First-principles data

Task: estimate the MACE-MPA-0 (machine-learned potential) result for ordered Na<sub>0.5</sub>Li<sub>0.5</sub>NbO<sub>3</sub> [R3] (-0.75% biaxial strain in the (11-20) plane).
Answer: mean atomic volume 11.9 Å3/atom

Q: What does PBE+U give for NiKN<sub>3</sub>O<sub>9</sub> [P-6c2]?
A: The mean atomic volume is 14.2 Å3/atom.

Q: What does DFT-PBEsol give for Al<sub>6</sub>N<sub>5</sub>P [P3m1]?
A: The density of electronic states g(E) within roughly 0.4 eV on either side of the Fermi level is 0.078 states/eV per atom.

Task: estimate the PET-OMat-S (machine-learned potential) result for ordered Mg<sub>0.5</sub>Cd<sub>0.25</sub>Zn<sub>0.25</sub>O [P3m1] (+1% biaxial strain in the (11-20) plane).
Answer: strain energy per atom 1.385 meV/atom and direction-averaged in-plane stress σ<sub>ip</sub> (positive for tension) 1.687 GPa

Task: estimate the DFT-r2SCAN result for jadeite (AlNaSi<sub>2</sub>O<sub>6</sub>) (-1.5% biaxial strain in the (001) plane) (remark: doubtful).
Answer: hole effective mass (harmonic mean over directions) 2.835 m0

Task: estimate the DFT-r2SCAN result for MnCu3Ni2O6 [P-3m1].
Answer: magnetic moment 0.50 Bohr magnetons per atom

Q: What does DFT-r2SCAN give for Sb4GaAlAs6 [P3m1] (remark: doubtful: it relaxed to a cell whose proportions differ from the given one's by over 8%)?
A: The ΔE<sub>f</sub> is -0.05 eV atom⁻¹.

Q: What does DFT-PBEsol give for Zn2SbAsO7 [C2/m]?
A: The electron band mass is 0.26 m0.

Task: estimate the DFT-PBE result for SnAu<sub>2</sub>La<sub>2</sub>As [P-6m2] (-3% biaxial strain in the (0001) plane).
Answer: density of electronic states g(E) within roughly 0.2 eV on either side of the Fermi level 0.969 states/eV per atom, strain energy per atom 17.78 meV/atom and direction-averaged in-plane stress σ<sub>ip</sub> (positive for tension) -3.596 GPa

Q: What does DFT-PBEsol give for InSc<sub>5</sub>N<sub>6</sub> [C2/m]?
A: The calculated minimum direct band gap is 0.917 eV.

Q: What does DFT-PBEsol give for SnTeO<sub>5</sub> [Amm2] (on the lattice of SnWO5)?
A: The calculated band gap is 0.00 eV.

Q: What does PBE+D3(BJ) give for SnSSe [C2/m] (+1% uniaxial strain along [010], other dimensions held) (remark: doubtful)?
A: The hole effective mass (harmonic mean over directions) is 0.756 m0.

Task: estimate the HSE06@PBE result for ordered Ge<sub>0.125</sub>Si<sub>0.875</sub>C [Pm] (on the lattice of SnSi7C8).
Answer: calculated minimum direct band gap 3.078 eV

Task: estimate the RPBE result for Pd<sub>6</sub>FeMn [P4/mmm] (+1.5% biaxial strain in the (001) plane, other dimensions held).
Answer: calculated band gap 0.00 eV

Q: What does DFT-r2SCAN give for rhombohedral lanthanum aluminate (+2% biaxial strain in the (0001) plane)?
A: The hole effective mass (harmonic mean over directions) is 1.101 m0, the strain energy per atom is 11.65 meV/atom and the direction-averaged in-plane stress σ<sub>ip</sub> (positive for tension) is 8.637 GPa.

Q: What does DFT-r2SCAN give for Ni6MoO12 [R-3]?
A: The maximum site-projected spin moment is 1.070 μB.

Task: estimate the SevenNet-0 (machine-learned potential) result for TiCrSr<sub>2</sub>O<sub>6</sub> [Fm-3m].
Answer: lowest Γ-point phonon frequency excluding acoustic modes (imaginary reported as negative) -56.65 cm⁻¹

Q: What does DFT-HSE06 give for carbon [Fd-3m]?
A: The calculated band gap is 5.32 eV.
Measurements on it find a band gap of 5.5 eV (diamond).

Q: What does MACE-MPA-0 (machine-learned potential) give for ordered In<sub>0.5</sub>Al<sub>0.5</sub>P<sub>0.5</sub>Sb<sub>0.5</sub> [P3m1] (remark: without LO-TO splitting)?
A: The highest optical phonon frequency at Γ is 332 cm⁻¹.

Task: estimate the DFT-r2SCAN result for LuCs<sub>3</sub>Br<sub>6</sub> [Fm-3m] (at 1.5 GPa).
Answer: calculated band gap 4.95 eV

Task: estimate the DFT-PBEsol result for Mn6SiSnC2 [P4/mmm].
Answer: magnetic moment 0.56 Bohr magnetons per atom

Q: What does revTPSS give for ScInAl2O6 [R3] (-4.5% uniaxial strain along [0001])?
A: The hole effective mass (harmonic mean over directions) is 0.860 m0.

Task: estimate the DFT-PBE result for HfVO4 [Pmc21] (+1% uniaxial strain along [001]).
Answer: density of electronic states g(E) within roughly 0.4 eV on either side of the Fermi level 0.193 states/eV per atom, spin polarization ratio near the Fermi energy 83.10 % and maximum site-projected spin moment 1.130 μB

Task: estimate the DFT-PBE result for Al<sub>3</sub>PAs<sub>2</sub> [Imm2].
Answer: bulk modulus B 72 GPa

Q: What does DFT-r2SCAN give for Sc4In3YN8 [Pm] (-1.6% biaxial strain in the (001) plane)?
A: The calculated minimum direct band gap is 1.304 eV.

Q: What does DFT-r2SCAN give for ordered Sr<sub>0.5</sub>Ca<sub>0.5</sub>O [R-3m] (at 2 GPa)?
A: The calculated minimum direct band gap is 4.105 eV.

Q: What does PBE+D3(BJ) give for ordered ZnS<sub>0.8</sub>Se<sub>0.2</sub> [R3m] (-0.75% uniaxial strain along [11-20])?
A: The hole effective mass (harmonic mean over directions) is 0.413 m0.

Task: estimate the DFT-PBEsol result for CrNbSi [P-62m] (+1.6% uniaxial strain along [11-20]).
Answer: mean atomic volume 13.8 Å3/atom

Task: estimate the PBE+D3(BJ) result for ordered Ge<sub>0.5</sub>Si<sub>0.5</sub>O<sub>2</sub> [C2] (at 12 GPa).
Answer: calculated band gap 4.27 eV

Task: estimate the DFT-PBE result for CuNiY [Imma].
Answer: density of electronic states g(E) within roughly 0.2 eV on either side of the Fermi level 0.698 states/eV per atom

Task: estimate the rev-vdW-DF2 result for ordered VW<sub>0.5</sub>Mo<sub>0.5</sub>S<sub>4</sub> [P-6m2].
Answer: ΔE<sub>f</sub> -1.02 eV atom⁻¹

Task: estimate the DFT-r2SCAN result for SnSi<sub>2</sub>CO<sub>8</sub> [C2].
Answer: mean atomic volume 12.0 Å3/atom